SevenNet-l3i5 (machine-learned potential) gives CInScTa in #156 (P3m1 atomic arrangement with 33% mixed pairs) a bulk modulus of 126 GPa.
PET-OMat-S (machine-learned potential) gives C2TiWZr in #160 a bulk modulus of 209 GPa.
PET-OMAD-S (machine-learned potential) predicts that Cu3Mg3Sb4 in #215 has a bulk modulus of 56 GPa.
GFN1-xTB (tight binding) predicts that rock-salt indium(III) nitride in #225 has a bulk modulus of 123 GPa. In experiments on InN (Fm-3m), the bulk modulus is 170 GPa.